r2SCAN+U run on Fe2VO5 (space group C2/c) finished: largest altermagnetic band splitting = 0.46 eV, mean altermagnetic spin-splitting energy ⟨ΔE⟩ = 0.163 eV
r2SCAN linear response, Monte Carlo run on LiFe5S8 (space group R-3m) finished: T_C (linear response) = 970 K
hybrid DFT (HSE06) run on Na2SiN2 (space group P42/mcm) finished: theoretical smallest valence-to-conduction band separation at the same k-point = 3.19 eV, theoretical density = 2.66 g/cm3, energy relative to competing phases = 204 meV/atom
DFT (r2SCAN) run on RbMgRu4AlAs3 (space group I4/mmm) finished: mean atomic volume = 20.0 Å3/atom
DFT (r2SCAN) run on BaRu2O5F2 (space group C2) finished: maximum atomic magnetic moment μ_max = 0.44 μ_B, net magnetization = 0.00 T, ferromagnetic stabilization energy relative to the lowest competing magnetic order = -6.2 meV per magnetic atom
r2SCAN+U linear response run on KVF3 (space group R-3m), transition: Néel finished: mean-field T_N from linear-response exchange constants = 432 K, θ_CW (linear response) = -398 K; vs experiment: KVF3 (cubic perovskite, Pm-3m): Curie-Weiss temperature -220 K (magnetic susceptibility)
an independent-particle absorption spectrum (r2SCAN, shifted to G0W0's gap) run on Li4ZrTiO6 (space group C2), gap: G0W0, wavelength: 589, thickness: 500 finished: theoretical offset of the absorption edge above E_g = 0.39 eV, optical constant n at 589 nm = 2.00, 589 nm birefringence = 0.083
DFT (r2SCAN) run on La2GeAs (space group I41/amd) finished: magnetic moment per atom = 0.00 μB per atom
DFT (r2SCAN) run on Ac2NiCoO6 (space group Fm-3m) finished: magnetic moment per atom = 0.30 μB per atom
DFT (r2SCAN) run on CoO2 (space group I-42d) finished: mean atomic volume = 18.8 Å3/atom; vs experiment: CoO2 (Cm): volume 10.12 Å³/atom (diffraction)
r2SCAN+rVV10 run on MnRe2O8 (space group P-3m1) finished: formation enthalpy = -1.84 eV/atom
PBEsol, harmonic run on α-NaAlO2 (space group R-3m) finished: lowest non-acoustic phonon frequency at Γ using the PBEsol functional (negative values denote imaginary modes) = 198 cm⁻¹, ω_max(Γ) (PBEsol, no NAC) = 665 cm⁻¹, minimum phonon wavenumber over wave vectors that double the unit cell (DFT-PBEsol, negative when imaginary) = 109 cm⁻¹, GGA-PBEsol frequency of the leading phonon instability (negative, 0 if absent) = 0 cm⁻¹, highest phonon frequency calculated with PBEsol = 796 cm⁻¹, ⟨ω_ph⟩ from PBEsol = 400 cm⁻¹